First-principles data

compound  space group  method  K0 [GPa]  experiment
Sc3CuS3Te2  P-62m  MACE-MPA-0 (machine-learned potential)  39  -
TaNbC2  P-6m2  GGA-PBEsol  299  -
HfGeZrTiO8  P2  r2SCAN+D3(BJ)  196  -
GeSnSi2O8  P2/m  SevenNet-l3i5+D3(BJ) (machine-learned potential)  238  -
ZB indium monophosphide  -  MACE-MPA-0+D3(BJ) (machine-learned potential)  72  bulk modulus 72.9 GPa
cubic cadmium monosulfide  F-43m  GGA-PBE  54  CdS (P63mc): bulk modulus 62 GPa
Ga2AlAs3  Pm  GFN1-xTB (tight binding)  58  -
Ga2Al3NP4  Cm  SevenNet-0 (machine-learned potential)  89  -